Calculations on STeW (No. 160) (R3m ordered phase, 40% dissimilar pairs) with HSE06+D3(BJ) yield a calculated bandgap of 0.9 eV.
With vdW-DF-C09, we obtain for Cs2HgSe (No. 225) an E_f of -1.0 eV per atom.
With PBEsol, we obtain for AgCuO (No. 67) a calculated bandgap of 0.3 eV.
Calculations on CaLaCrO4 (Cmcm) with r²SCAN yield a net magnetic moment μ of 0.0 μB per atom.
With PBEsol, we obtain for SnSi11 (P3m1) a compression modulus of 86 GPa.
With optB88-vdW, we obtain for HfNSiZr (No. 160) a calculated bandgap of 0.0 eV.
With r²SCAN, we obtain for RuSe2 (Pa-3) (at 6 GPa) an a-axis lattice constant of 5.898 Å, a ρ of 8.385 g/cm³, an average nearest-neighbor distance of 2.451 Å and a mean distance d_avg of the 4 nearest atoms from the Se site of 2.454 Å. As measured, RuSe2 (pyrite, Pa-3) at ambient pressure has a = 5.933 Å and a density of 8.25 g/cm³.
With LDA, we obtain for a freestanding sheet of antimony telluride (Sb2Te3) an average nearest-neighbor distance of 2.895 Å, a thickness between the outermost atoms of 6.480 Å, an a-axis lattice constant of 4.198 Å, a lattice parameter b of 10.29 Å and a first-shell ⟨d⟩ at the Te site of 3.030 Å.
Calculations on CaF2-type nickel disilicide ((001) in-plane biaxial strain of -1%) with PBEsol yield a V/N of 13 A^3/atom. Experimentally, unstrained NiSi2 (Fm-3m) has a volume of 13.17 Å³/atom (diffraction).
With PBE, we obtain for alpha-sodium disulfide (external pressure of 1 GPa) (remark: without LO-TO splitting) a highest-frequency Γ mode without LO–TO splitting of 465 cm⁻¹. In experiments on NaS (P63/mmc) at ambient pressure, the highest zone-centre phonon is 450 cm⁻¹ (powder, Raman).
Calculations on nickel digermanide (NiGe2) (No. 64) ((001) in-plane biaxial strain of +1%) with SevenNet-0 (machine-learned potential) yield a V/N of 15 A^3/atom.
Calculations on BaCaO6Zr2 (No. 25) with rigid-ion Morse (force field) (remark: without LO-TO splitting) yield a highest-frequency Γ mode without LO–TO splitting of 917 cm⁻¹.
With r²SCAN+rVV10, we obtain for double perovskite Ba2MnMoO6 a maximum local spin moment of 4.439 μB. Experimentally, it has an ordered moment of 4.04 μB (cubic rock-salt-ordered double perovskite, powder, for Mn, neutron diffraction).
Calculations on niobium phosphide (NbP) (No. 109) ((001) in-plane biaxial strain of -2%) with PBEsol yield an a-axis lattice constant of 3.253 Å, a length of lattice vector c of 11.52 Å, a ρ of 6.750 g/cm³, an average nearest-neighbor distance of 2.497 Å, a shortest Nb nearest-neighbour distance of 2.497 Å and a longest center-to-vertex distance in the Nb coordination polyhedron of 2.507 Å. In the lab, unstrained NbP (tetragonal, I41md) shows a density of 6.5 g/cm³ (298 K). In the lab, unstrained NbP (β, NbAs type, I41md) shows a = 3.334, c = 11.378 Å.
With PBE, we obtain for copper indium diselenide (CuInSe2) (No. 160) ((10-10) in-plane biaxial strain of -1.5%) an electronic DOS in a window of about ±0.2 eV centered on the Fermi energy of 0.136 states/eV per atom, an energy difference ΔE with respect to the unstrained lattice of 2.962 meV atom⁻¹ and an average in-plane stress (tensile positive) of -1.235 GPa.
Calculations on F12K2LiV3 (No. 166) with PBE+U yield an a-axis lattice constant of 7.505 Å and a length of lattice vector c of 17.72 Å.